TcHg₂O₄ in I-42m, No. 121 by r2SCAN+rVV10 -> atomic volume 16.4 Å^3/atom
C4H9ClN2 in C2/c by r2SCAN+rVV10 -> atomic volume 9.0 Å^3/atom [lab value: volume = 9.49 Å³/atom (293 K, diffraction)]
Ta5GaGe2 in I4/mcm by r2SCAN -> atomic volume 16.5 Å^3/atom
Y3Rh7Si4 in C2/m by r2SCAN -> atomic volume 16.1 Å^3/atom
Hf6RhAs2 in P-62m by r2SCAN -> atomic volume 19.2 Å^3/atom
DyPmRb₂Se₄ in P2/m, No. 10 by r2SCAN+rVV10 -> atomic volume 30.9 Å^3/atom
monoclinic Na4P4O12·4H2O in P21/c by r2SCAN -> atomic volume 11.3 Å^3/atom [lab value: volume = 11.51 Å³/atom (diffraction)]
Ca4BiSbS in Cmcm by r2SCAN+rVV10 -> atomic volume 31.0 Å^3/atom